TaNb2N3 [R32] by PET-MAD-S 1.6 (machine-learned potential) -> atomic volume 10.9 Å³ per atom
ordered Ga0.5In0.5Sb [P3m1] by SevenNet-l3i5 (machine-learned potential) -> atomic volume 33.2 Å³ per atom
Sc4InAlGa2N8 [P2/m] by PBEsol -> atomic volume 10.7 Å³ per atom
MgCu2-type ZrV2 by PBE -> atomic volume 16.6 Å³ per atom [lab value: volume 17.09 Å³/atom (diffraction)]
ferroelectric LiNbO3 [R3c] by LDA -> atomic volume 10.2 Å³ per atom [lab value: volume 10.63 Å³/atom (293 K, diffraction)]
PdTeSe [P213] by PBEsol -> atomic volume 21.4 Å³ per atom
Al2SeS [P-3m1] by PBEsol+D3 -> atomic volume 22.5 Å³ per atom
InGaN2 [Pmn21] by MACE-MPA-0+D3(BJ) (machine-learned potential) -> atomic volume 13.4 Å³ per atom
Sr6SnPbO2 [Fm-3m] by PBE+D3(BJ) -> atomic volume 27.0 Å³ per atom
PbSiGe2 [Pmn21] by MACE-MPA-0 (machine-learned potential) -> atomic volume 26.2 Å³ per atom
YMnSi [P4/nmm] by PET-OMat-S (machine-learned potential) -> atomic volume 18.4 Å³ per atom
SnSi2Ge3 [P3m1] by PBEsol -> atomic volume 23.7 Å³ per atom
Ti5NiBSi2 [Amm2] by LDA -> atomic volume 13.1 Å³ per atom
Cs2Mg2Br3I3 [P-6m2] by RPBE -> atomic volume 44.8 Å³ per atom
beta-tridymite SiO2 by PBE -> atomic volume 17.3 Å³ per atom [lab value: volume 15.23 Å³/atom (diffraction)]
KNdTe2 [R-3m] by PET-OMat-S (machine-learned potential) -> atomic volume 38.3 Å³ per atom [lab value: volume 36.97 Å³/atom (diffraction)]